crystal	space group	method	bulk modulus [GPa]	observed
wurtzite BP	P63mc	LDA	173	BP (cubic zinc-blende, F-43m): bulk modulus = 179 GPa (single crystal, 300 K, single-crystal synchrotron XRD in diamond anvil cell)
rocksalt AgCl	Fm-3m	GGA-PBEsol	57	bulk modulus = 44 GPa
tetragonal Ta₂O₅ (tantalum oxide)	I4/mmm	GGA-PBEsol	158	-
rhombohedral MgSnN₂ (magnesium tin nitride)	R3m	PBE+D3(BJ)	114	-
monoclinic SiGe₃S₈	C2	SevenNet-l3i5 (machine-learned potential)	18	-
Pt4Pd2GeSi2	Immm	PET-OMat-S (machine-learned potential)	172	-
InAlP2	P3m1	MACE-MPA-0 (machine-learned potential)	78	-
orthorhombic MgSiAs₂	Pna2₁	GGA-PBEsol	62	-